{"formula": "Janus PtSSe", "sg": "P3m1", "case": "sheet, 1L", "xc": "DFT-LDA", "remark": "doubtful", "electron affinity [eV]": 5.0}
{"formula": "In2AlP3", "sg": "I-4m2", "case": "(100) surface, 8.1 Å film", "xc": "GGA-PBEsol", "electron affinity [eV]": 4.2}
{"formula": "W2Se3S", "sg": "Cm", "case": "sheet, 2 layers", "xc": "HSE06@PBE", "electron affinity [eV]": 3.4}
{"formula": "ScSb3Se2Te4", "case": "sheet", "xc": "GGA-PBE", "remark": "doubtful", "electron affinity [eV]": 4.0}
{"formula": "SSeSn", "case": "sheet", "xc": "PBE+D3", "remark": "doubtful", "electron affinity [eV]": 5.3}
{"formula": "tetragonal CuI", "case": "sheet, 1L", "xc": "r²SCAN+D3(BJ)", "electron affinity [eV]": 2.3, "measured": "CuI (F-43m): electron affinity = 3 eV"}
{"formula": "Al₂As₅B₃ (11-20)", "sg": "R3m", "case": "7.2 Å thick layer", "xc": "GGA-PBE", "electron affinity [eV]": 4.5}
{"formula": "Cs2GeF6", "sg": "Fm-3m", "case": "(110) surface, 13.0 Å film", "xc": "MS2", "electron affinity [eV]": 1.9}
{"formula": "BN", "sg": "P-6m2", "case": "sheet, 1L", "xc": "DFT-LDA", "electron affinity [eV]": 1.5, "measured": "BN (cubic, F-43m): electron affinity = -0.3 eV"}
{"formula": "GaLiSSe (100)", "sg": "Pmn2₁", "case": "7.8 Å thick layer", "xc": "GGA-PBEsol", "electron affinity [eV]": 3.8}
{"formula": "SiSn (11-20)", "sg": "P6₃mc", "case": "4.2 Å thick hydrogen-passivated film", "xc": "GGA-PBEsol", "electron affinity [eV]": 2.8}
{"formula": "alpha-SnSe", "sg": "Pnma", "case": "sheet, 3 layers", "xc": "GGA-PBEsol", "electron affinity [eV]": 3.7, "measured": "SnSe (orthorhombic (GeS-type, Pnma)): electron affinity = 4.03 eV ((100) face, photoemission plus optical absorption)"}